formula & symmetry & case & method & result & lab value \\
\hline
orthorhombic scandium aluminum germanide (ScAlGe) & Cmcm & (100) surface plane, film thickness 5.9 Å & DFT (r2SCAN) & specific surface energy 1.36 J/m² & - \\
triclinic strontium chloride (SrCl$_{4}$) & P$\bar{1}$ & (100) surface plane, film thickness 5.1 Å & PBEsol+D3(BJ) & valence band maximum below the vacuum level 7.53 eV & - \\
monoclinic Li$_{2}$TeS$_{3}$ & P2$_{1}$/c & (001) surface plane, film thickness 11.5 Å & sX-LDA & calculated E$_{g}$ 1.37 eV & bulk Li2TeS3 (P21/c): band gap = 1.95 eV (powder, diffuse reflectance) \\
Chevrel-phase EuMo$_{6}$Se$_{8}$ & - & neutral Se vacancy (V$_{Se}$) (3-fold site), cell size N$_{atoms}$ = 30 & DFT (PBEsol) & average outward movement of the atoms coordinating the defect site -0.027 Å; maximum atomic displacement in the host lattice 0.112 Å & - \\